Simulation summary

DFT-HSE06 predicts that PrAgAl3 (space group I4mm) (+0.75% biaxial strain in the (100) plane) has a D(E) averaged from about 0.2 eV below to about 0.2 eV above EF of 0.222 states/eV per atom, a spin polarization ratio near the Fermi energy of -3.39 %, a largest atomic spin magnetic moment of 2.036 μB, an elastic strain energy of 0.045 meV per atom and a mean in-plane stress σ∥ (positive = tensile) of 1.060 GPa. MS-PBEl gives Ag₃Zn (space group Pm3̄m) a D(E) averaged from about 0.2 eV below to about 0.2 eV above EF of 0.264 states/eV per atom and a mean Fermi velocity ⟨vF⟩ of 12.01 10⁵ m/s. DFT-HSE06 predicts that Sr2Cu2GaGe3 (space group Amm2) has a D(E) averaged from about 0.2 eV below to about 0.2 eV above EF of 0.340 states/eV per atom. DFT-PBEsol predicts that SiTi (space group P4/mmm) has a D(E) averaged from about 0.2 eV below to about 0.2 eV above EF of 0.545 states/eV per atom. DFT-PBEsol gives CaFeSi₂ (space group Cmcm) (at 5 GPa) a D(E) averaged from about 0.2 eV below to about 0.2 eV above EF of 0.738 states/eV per atom and a largest atomic spin magnetic moment of 0.413 μB. DFT-HSE06 gives Au₃Ca₂In₂Pd (space group P3m1) (at 4 GPa) a D(E) averaged from about 0.2 eV below to about 0.2 eV above EF of 0.371 states/eV per atom. DFT-PBEsol gives AlK₂O₆Ta (space group Fm3̄m) (-3% uniaxial strain along [001]) a D(E) averaged from about 0.2 eV below to about 0.2 eV above EF of 0.603 states/eV per atom, an elastic strain energy of 9.665 meV per atom and a uniaxial tensile stress (negative in compression) of -9.188 GPa. r²SCAN+rVV10 gives RuSc₆Se₂ (space group P6̄2m) (at 12 GPa) a D(E) averaged from about 0.2 eV below to about 0.2 eV above EF of 0.821 states/eV per atom. DFT-PBEsol predicts that Al₂GaLuO₆ (space group P4/mmm) has a D(E) averaged from about 0.2 eV below to about 0.2 eV above EF of 0.339 states/eV per atom. MS0 gives La₃MgO (space group Pmmm) a D(E) averaged from about 0.2 eV below to about 0.2 eV above EF of 0.930 states/eV per atom. SCAN gives Ca₃Cd₂Ge₄ (space group C2/m) a D(E) averaged from about 0.2 eV below to about 0.2 eV above EF of 0.187 states/eV per atom. DFT-r2SCAN gives BCo₂ (space group I4/mcm) (at 2.5 GPa) a D(E) averaged from about 0.2 eV below to about 0.2 eV above EF of 0.483 states/eV per atom, a spin polarization ratio near the Fermi energy of -51.25 % and a largest atomic spin magnetic moment of 1.428 μB. Experimentally, BCo2 (tetragonal CuAl2-type, I4/mcm) at ambient pressure has an ordered moment of 0.8 μB (for Co). DFT (LDA) predicts that ordered CoAl₀.₇₅Ga₀.₂₅ (space group P4/mmm) (at 10 GPa) has a D(E) averaged from about 0.2 eV below to about 0.2 eV above EF of 0.486 states/eV per atom. vdW-DF-C09 gives IrMnNiTa (space group Pmmm) a D(E) averaged from about 0.2 eV below to about 0.2 eV above EF of 0.855 states/eV per atom, a mean Fermi velocity ⟨vF⟩ of 3.255 10⁵ m/s, a spin polarization ratio near the Fermi energy of 9.16 % and a largest atomic spin magnetic moment of 1.874 μB. DFT-r2SCAN predicts that AlMo₂N (space group P6₃/mmc) has a D(E) averaged from about 0.2 eV below to about 0.2 eV above EF of 0.652 states/eV per atom. r²SCAN+SOC predicts that Al (space group R3̄m) has a D(E) averaged from about 0.2 eV below to about 0.2 eV above EF of 0.381 states/eV per atom and a mean Fermi velocity ⟨vF⟩ of 13.01 10⁵ m/s. DFT-PBEsol gives Ag₃La₄Pd (space group Pmm2) (-0.75% biaxial strain in the (001) plane) a D(E) averaged from about 0.2 eV below to about 0.2 eV above EF of 0.991 states/eV per atom, an elastic strain energy of 0.506 meV per atom and a mean in-plane stress σ∥ (positive = tensile) of -0.387 GPa. DFT-HSE06 gives CeIrAl4Ga2 (space group P4/mmm) (+2.25% shear strain between [110] and [001]) a D(E) averaged from about 0.2 eV below to about 0.2 eV above EF of 0.353 states/eV per atom, an elastic strain energy of 2.092 meV per atom and a shear stress τ of 1.644 GPa. r²SCAN+rVV10 gives BaGa₂HgPt (space group I4̄m2) a D(E) averaged from about 0.2 eV below to about 0.2 eV above EF of 0.507 states/eV per atom. WC gives LiFeO2 (space group I41/amd) a D(E) averaged from about 0.2 eV below to about 0.2 eV above EF of 0.659 states/eV per atom, a spin polarization ratio near the Fermi energy of -50.84 % and a largest atomic spin magnetic moment of 2.543 μB. As measured, LiFeO2 (I41/amd) has an ordered moment of 4.5 μB (tetragonal, for Fe, 77 K). BLYP predicts that Br₄Cl₂IrRb₂ (space group I4/mmm) (on the lattice of Cs2IrCl2Br4) (remark: doubtful: the smearing may have much effect on the result) has a D(E) averaged from about 0.2 eV below to about 0.2 eV above EF of 0.984 states/eV per atom, a spin polarization ratio near the Fermi energy of -38.77 % and a largest atomic spin magnetic moment of 0.381 μB. TASK gives GeNi₃Pd₂Si₃ (space group Amm2) (+3.6% shear strain between [010] and [100]) a D(E) averaged from about 0.2 eV below to about 0.2 eV above EF of 0.311 states/eV per atom. DFT-r2SCAN predicts that CrNi₃ (space group Pmmm) (remark: doubtful: it relaxed to a cell whose proportions differ from the given one's by over 8%) has a D(E) averaged from about 0.2 eV below to about 0.2 eV above EF of 1.034 states/eV per atom, a mean Fermi velocity ⟨vF⟩ of 2.478 10⁵ m/s, a spin polarization ratio near the Fermi energy of 39.75 % and a largest atomic spin magnetic moment of 2.472 μB. HSE12 predicts that CoPd₂Pt (space group I4̄m2) (remark: doubtful: the run may have ended in a false, metastable or unconverged electronic or spin state) has a D(E) averaged from about 0.2 eV below to about 0.2 eV above EF of 0.516 states/eV per atom and a spin polarization ratio near the Fermi energy of -48.38 %. PBEsol+SOC gives Ir₃V₂Zn (space group P4/mmm) (at 3 GPa) a D(E) averaged from about 0.2 eV below to about 0.2 eV above EF of 0.919 states/eV per atom. DFT-r2SCAN predicts that ErIrSi₃ (space group I4mm) (+1.6% uniaxial strain along [001], other dimensions held) has a D(E) averaged from about 0.2 eV below to about 0.2 eV above EF of 1.106 states/eV per atom, a spin polarization ratio near the Fermi energy of -79.41 %, a largest atomic spin magnetic moment of 2.559 μB, an elastic strain energy of 3.191 meV per atom and a uniaxial tensile stress (negative in compression) of 3.826 GPa. vdW-DF-cx predicts that AlO₄W (space group Cmmm) (+1.5% uniaxial strain along [010], other dimensions held) has a D(E) averaged from about 0.2 eV below to about 0.2 eV above EF of 0.227 states/eV per atom. DFT-PBEsol predicts that Co₃Rh (space group P6̄m2) has a D(E) averaged from about 0.2 eV below to about 0.2 eV above EF of 1.120 states/eV per atom, a mean Fermi velocity ⟨vF⟩ of 2.903 10⁵ m/s, a spin polarization ratio near the Fermi energy of -22.52 % and a largest atomic spin magnetic moment of 1.723 μB. TM gives AgAl₃CuNi₃ (space group Pmm2) a D(E) averaged from about 0.2 eV below to about 0.2 eV above EF of 0.470 states/eV per atom. DFT-PBEsol gives SrMgZnSb2 (space group Cmc21) a D(E) averaged from about 0.2 eV below to about 0.2 eV above EF of 0.058 states/eV per atom. DFT-HSE06 predicts that Cd₂Se₃Sn₂Te (space group Amm2) (on the lattice of Pb2Sn2Se3Te) has a D(E) averaged from about 0.2 eV below to about 0.2 eV above EF of 0.074 states/eV per atom. optPBE-vdW gives Au₆PbTi (space group C2/m) a D(E) averaged from about 0.2 eV below to about 0.2 eV above EF of 0.493 states/eV per atom.